MACE-MPA-0 (machine-learned potential) gives CoGaF6 [R-3] (remark: without LO-TO splitting) a highest optical phonon frequency at Γ of 574 1/cm. PET-MAD-S 1.6 (machine-learned potential) predicts that CuSr2 [I4/mcm] (remark: without LO-TO splitting) has a highest optical phonon frequency at Γ of 125 1/cm. DFT (PBEsol) predicts that Ga2Rh3Nb [P4/mmm] (on the lattice of VRh3Ga2) (remark: without LO-TO splitting) has a highest optical phonon frequency at Γ of 266 1/cm. DFT (r2SCAN) gives CrYO3 [R-3c] (on the lattice of LaCrO3) (remark: without LO-TO splitting) a highest optical phonon frequency at Γ of 654 1/cm. PET-MAD-S 1.6 (machine-learned potential) gives Ag2HgGeSe2Te2 [Fmm2] (+3% uniaxial strain along [100], other dimensions held) (remark: without LO-TO splitting) a highest optical phonon frequency at Γ of 229 1/cm. PET-OMAD-S (machine-learned potential) gives chalcopyrite ZnGeSb2 [I-42d] (+3% biaxial strain in the (001) plane, other dimensions held) (remark: without LO-TO splitting) a highest optical phonon frequency at Γ of 208 1/cm. PET-OMat-S+D3(BJ) (machine-learned potential) gives ZrS3 [P21/m] (+3% uniaxial strain along [010]) (remark: without LO-TO splitting) a highest optical phonon frequency at Γ of 520 1/cm. Measurements on unstrained ZrS3 (P21/m) find a highest zone-centre phonon of 529 cm⁻¹ (298 K, Ag mode, Raman). PET-OMAD-S (machine-learned potential) gives CrB-type NbB [Cmcm] (remark: without LO-TO splitting) a highest optical phonon frequency at Γ of 584 1/cm. LC-ωPBE predicts that PdCs2H3Cl [Amm2] (remark: without LO-TO splitting) has a highest optical phonon frequency at Γ of 2063 1/cm. HISS gives NbCsNa2O4 [I-42m] (-1% biaxial strain in the (001) plane) (remark: without LO-TO splitting) a highest optical phonon frequency at Γ of 858 1/cm. DFT (PBEsol) gives Hf3NbPd2 [P4mm] (remark: without LO-TO splitting) a highest optical phonon frequency at Γ of 210 1/cm. DFT-LDA gives SnAl2Te [I-42d] (remark: without LO-TO splitting) a highest optical phonon frequency at Γ of 348 1/cm. DFT (r2SCAN) predicts that IrTi5 [Cmmm] (remark: without LO-TO splitting) has a highest optical phonon frequency at Γ of 276 1/cm. PET-OMat-S (machine-learned potential) predicts that Mg4SnSe2Te3 [R3m] (-2% biaxial strain in the (0001) plane) (remark: without LO-TO splitting) has a highest optical phonon frequency at Γ of 286 1/cm. DFT (PBEsol) predicts that WNb6 [C2/m] (remark: without LO-TO splitting) has a highest optical phonon frequency at Γ of 223 1/cm. DFT (PBEsol) predicts that wurtzite MnTe (remark: not the ground state; without LO-TO splitting) has a highest optical phonon frequency at Γ of 186 1/cm. As measured, MnTe (F-43m) has a highest zone-centre phonon of 190 cm⁻¹ (film, 17 K, Raman scattering). r2SCAN+D3(BJ) predicts that PdSe2Br6 [P-1] (at 2 GPa) (remark: without LO-TO splitting) has a highest optical phonon frequency at Γ of 285 1/cm. hybrid DFT (HSE06) predicts that Pt2CsFr3H4 [Amm2] (-1.5% biaxial strain in the (100) plane) (remark: without LO-TO splitting) has a highest optical phonon frequency at Γ of 1971 1/cm. DFT (r2SCAN) predicts that orthorhombic V2O5 [Pmmn] (+1.5% biaxial strain in the (100) plane) (remark: without LO-TO splitting) has a highest optical phonon frequency at Γ of 1057 1/cm. When unstrained V2O5 (Pmmn) is measured, the highest zone-centre phonon is 992 cm⁻¹ (Raman spectroscopy). optPBE-vdW gives w-BN (+3.38% shear strain between [1-100] and [11-20]) (remark: without LO-TO splitting) a highest optical phonon frequency at Γ of 1115 1/cm. Measurements on unstrained BN (hexagonal, AA' stacking, P63/mmc) find a highest zone-centre phonon of 1366 cm⁻¹ (Raman spectroscopy). DFT-LDA predicts that AlFe2Si [P4/mmm] (-1.2% biaxial strain in the (100) plane) (remark: without LO-TO splitting) has a highest optical phonon frequency at Γ of 415 1/cm. MACE-MPA-0 (machine-learned potential) gives In4As3Bi [P-43m] (remark: without LO-TO splitting) a highest optical phonon frequency at Γ of 192 1/cm. DFT (r2SCAN) predicts that CdV2O4 [Fd-3m] (remark: not the ground state; doubtful: the run may have ended in a false, metastable or unconverged electronic or spin state; without LO-TO splitting) has a highest optical phonon frequency at Γ of 678 1/cm. DFT (PBEsol) gives B2 FeCo [Pm-3m] (-2.4% biaxial strain in the (110) plane) (remark: without LO-TO splitting) a highest optical phonon frequency at Γ of 285 1/cm. SevenNet-0 (machine-learned potential) predicts that GaZnCuBa [R3m] (remark: without LO-TO splitting) has a highest optical phonon frequency at Γ of 176 1/cm. DFT (PBEsol) predicts that Pd5Pt [Cmmm] (remark: without LO-TO splitting) has a highest optical phonon frequency at Γ of 225 1/cm. PET-MAD-S 1.6 (machine-learned potential) gives ordered InAs0.2Sb0.8 [I-4m2] (remark: without LO-TO splitting) a highest optical phonon frequency at Γ of 200 1/cm. DFT (PBEsol) gives CsRhSe2 [R-3m] (remark: without LO-TO splitting) a highest optical phonon frequency at Γ of 233 1/cm. rVV10 predicts that LuGaTe3 [Cmc21] (on the lattice of ScGaTe3) (remark: without LO-TO splitting) has a highest optical phonon frequency at Γ of 215 1/cm. hybrid DFT (HSE06) predicts that AlMo2C [R-3m] (remark: without LO-TO splitting) has a highest optical phonon frequency at Γ of 654 1/cm. DFT-LDA predicts that AuTlBr4 [C2/m] (-0.75% biaxial strain in the (010) plane) (remark: doubtful: differences from other cells or methods may come from unequal k-meshes, smearings or other settings; without LO-TO splitting) has a highest optical phonon frequency at Γ of 236 1/cm. GFN1-xTB (tight binding) gives Zr2Se [P63/mmc] (+1% biaxial strain in the (11-20) plane) (remark: doubtful: it relaxed to a cell whose proportions differ from the given one's by over 8%; without LO-TO splitting) a highest optical phonon frequency at Γ of 146 1/cm.